Computed values

With MACE-MPA-0 (machine-learned potential), we obtain for KRb5Ag2Br4 [C2/m] (-0.75% uniaxial strain along [100]) an elastic strain energy of 0.078 meV per atom and a stress along the uniaxial loading direction (positive for tension) of -0.075 GPa.

Calculations on HfNbCSb [P3̄m1, #164] with r2SCAN yield a formation enthalpy of -0.7 eV atom⁻¹.

With HSE06, we obtain for Mn₆Ga₂Al [C2/m, #12] a mean density of states in a window of roughly ±0.2 eV centred on EF of 0.290 states/eV per atom, a spin polarization P close to the Fermi level of -26.22 % and a highest spin magnetic moment among all atomic sites of 3.955 μB.

With r2SCAN, we obtain for Nb₁₀Pb₇ [P3̄1m, #162] a lattice constant a of 8.275 angstrom, a cell length c of 6.078 angstrom, a D_calc of 10.96 g/cc and a ⟨dNN⟩ of 2.865 angstrom.

With MACE-MPA-0 (machine-learned potential), we obtain for CuNi₂In₂ [P3̄m1, #164] a V/N of 16 Å^3/atom.

Calculations on Be₂Si₂NAs₃ [C2, #5] with SevenNet-l3i5 (machine-learned potential) yield a wavenumber of the lowest-lying optical phonon at the Brillouin zone centre (negative if imaginary) of 116.3 cm^-1.

With HSE06, we obtain for Ba₂MnS₄ [Fmmm, #69] (remark: not the ground state) a highest spin magnetic moment among all atomic sites of 3.576 μB.

Calculations on Ta₂PtSiGe [I4/m, #87] with PET-OMat-S (machine-learned potential) yield a V/N of 16 Å^3/atom.

With r2SCAN, we obtain for Mg₂Pb₅S₅Se₂ [Cm, #8] (-2% strain applied along the [010] axis) a me* of 0.27 m_0.

Calculations on TaS₂ [R3̄m, #166] with r²SCAN+D3(BJ) yield a formation enthalpy of -1.2 eV atom⁻¹. In the lab, TaS2 (P63/mmc) shows a formation enthalpy of -354 kJ/mol (powder, Kubaschewski's thermochemical tables).

With r²SCAN+SOC, we obtain for V₃WTi₂C₆ [P3̄m1, #164] a V/N of 10 Å^3/atom.

With TPSS, we obtain for L21 MnIr₂Si a formation enthalpy of -0.4 eV atom⁻¹.